{"formula": "hexagonal ZrNiAl", "sg": "P-62m", "xc": "WC", "V/N [Å3/atom]": 15.7}
{"formula": "AuCu3-type LaBi3", "xc": "DFT-PBEsol", "V/N [Å3/atom]": 30.1}
{"formula": "orthorhombic Pb5SSe2Te2", "sg": "Imm2", "xc": "DFT (LDA)", "V/N [Å3/atom]": 28.6}
{"formula": "monoclinic Ga3PAsSb", "sg": "Cm", "xc": "PBE+D3(BJ)", "V/N [Å3/atom]": 24.0}
{"formula": "α-Si3N4", "case": "(0001) biaxial strain, ε = +2%", "xc": "MACE-MPA-0 (machine-learned potential)", "V/N [Å3/atom]": 11.0, "expt.": "unstrained Si3N4 (P31c): volume = 10.49 Å³/atom (diffraction)"}
{"formula": "tetragonal MgScSe2I", "sg": "I-4m2", "xc": "DFT-PBEsol", "V/N [Å3/atom]": 28.9}
{"formula": "In2GaPSb2", "sg": "I-4m2", "case": "+1% uniaxial strain along [001]", "xc": "DFT-PBEsol", "V/N [Å3/atom]": 29.5}
{"formula": "orthorhombic HfNbVTiO8", "sg": "Pmmm", "xc": "PET-OMat-S (machine-learned potential)", "V/N [Å3/atom]": 11.7}
{"formula": "tetragonal K2CdSiSe4", "sg": "I-4", "case": "+0.5% axial strain in the [110] direction", "xc": "DFT-PBE", "V/N [Å3/atom]": 31.2}
{"formula": "AlB2-type HfB2", "sg": "P6/mmm", "xc": "PET-OMat-S (machine-learned potential)", "V/N [Å3/atom]": 10.0, "expt.": "volume = 9.90 Å³/atom (diffraction)"}
{"formula": "rhombohedral CdI2", "sg": "R-3m", "xc": "DFT (LDA)", "V/N [Å3/atom]": 32.3, "expt.": "CdI2 (P3m1): volume = 35.47 Å³/atom (diffraction)"}
{"formula": "SC16 GaAs", "case": "(111) biaxial strain, ε = -3%", "xc": "DFT (LDA)", "V/N [Å3/atom]": 19.6, "expt.": "unstrained GaAs (F-43m): volume = 22.59 Å³/atom (diffraction)"}
{"formula": "CaSrTi2O6", "sg": "Pmm2", "xc": "PET-OMat-S (machine-learned potential)", "V/N [Å3/atom]": 12.3}
{"formula": "antifluorite K2Se", "sg": "Fm-3m", "xc": "MACE-MPA-0 (machine-learned potential)", "V/N [Å3/atom]": 38.6, "expt.": "volume = 37.69 Å³/atom (diffraction)"}
{"formula": "rock-salt CsCl", "xc": "DFT-PBEsol", "V/N [Å3/atom]": 41.1, "expt.": "volume = 43.24 Å³/atom (diffraction)"}
{"formula": "La2VCrO6", "sg": "P21/c", "xc": "PBE+U", "V/N [Å3/atom]": 12.4}